Calculated properties

Calculations on Al5P3Sb2 (R3m, No. 160) with GGA-PBEsol yield a volume of 23.7 Å³ per atom.
With RPA@r²SCAN, we obtain for CsRbH2Se2 (Pm, No. 6) an energy of formation of -0.84 eV per atom.
Calculations on MnFeSi8 (Cmmm) with LDA (remark: doubtful: it includes the strain energy of another functional's geometry) yield an energy of formation of -0.24 eV per atom.
Calculations on YRhAuCu (Pmmm, No. 47) with HSE06 yield a theoretical band gap of 0.00 eV.
With r²SCAN, we obtain for ZnSiAs2 (R3m, No. 160) (under an applied pressure of 4.5 GPa) a density of states within about 0.2 eV of the Fermi level of 0.098 states/eV per atom.
Calculations on AsBi3P2 (Cm, No. 8) with r²SCAN+D3(BJ)-ATM (remark: doubtful) yield a hole mass (harmonic mean over directions) of 0.351 m_e.
With PET-OMat-S (machine-learned potential), we obtain for La3ZnN (P4/mmm, No. 123) an energy of formation of -0.70 eV per atom.
Calculations on IrAgCu3 (Cm) (+2.4% biaxial strain in the (001) plane) with PET-OMAD-S (machine-learned potential) yield a lowest optical phonon at the zone centre (negative if imaginary) of 54.77 cm⁻¹.
Calculations on NaHS (I4/m, No. 87) (ε_biax = -1.2% in the (001) plane) with r²SCAN yield a static permittivity of 9.0.
Calculations on HfSn2Te6 (R-3, No. 148) (under an applied pressure of 2 GPa) with rVV10 yield a volume of 31.5 Å³ per atom.
In the lab, LaAlO3 (R-3c) shows a band gap of 5.6 eV (single crystal, optical measurement). With GGA-PBEsol, we obtain for LaAlO3 (P21/m, No. 11) a theoretical smallest direct gap of 4.339 eV.
With GGA-PBEsol, we obtain for Cs2AgTaSe4 (Fddd, No. 70) (uniaxial strain ε = +1% along [010]) a lowest optical phonon at the zone centre (negative if imaginary) of 14.39 cm⁻¹, a mean electronic relative permittivity of 4.556 and a long-wavelength refractive index (mean over directions) of 2.134.